First-principles data

Q: What does rVV10 give for VNbS4 (P-6m2)?
A: The density of states within about 0.2 eV of the Fermi energy is 0.591 states/eV per atom and the largest local magnetic moment (spin contribution) is 0.813 Bohr magnetons.

Task: estimate the DFT (PBE) result for Mn2PtPd (P4/mmm) (remark: not the ground state).
Answer: density of states within about 0.2 eV of the Fermi energy 0.530 states/eV per atom, average electron speed at the Fermi level 5.888 10⁵ m/s, spin polarization around the Fermi energy -38.18 % and largest local magnetic moment (spin contribution) 3.942 Bohr magnetons
Experiment gives it an ordered moment of 4.093 μB (L1_0 (CuAu-I type), Pt/Pd disordered, for Mn, 296 K, neutron powder diffraction).